Benchmark for NaGdO2 (I41/amd)

Néel temperature
- calculated, r²SCAN: 8.9 K
- measured: 2.4 K

Lattice constant a
- calculated, GGA-PBE: 4.677 Å
- measured: 4.66 Å (α-LiFeO2 type)
- measured: 4.661 Å (diffraction)

Volume
- calculated, PET-OMat-S (machine-learned potential): 14.51 Å³/atom
- calculated, PBEsol+U: 14.1 Å³/atom
- calculated, r²SCAN: 14.16 Å³/atom
- calculated, SevenNet-l3i5 (machine-learned potential): 14.55 Å³/atom
- calculated, MACE-MPA-0 (machine-learned potential): 14.59 Å³/atom
- calculated, GGA-PBE: 14.54 Å³/atom
- measured: 14.28 Å³/atom (diffraction)

Lattice constant c
- calculated, GGA-PBE: 10.62 Å
- measured: 10.53 Å (α-LiFeO2 type)
- measured: 10.52 Å (tetragonal α-LiFeO2 structure)
- measured: 10.519 Å (diffraction)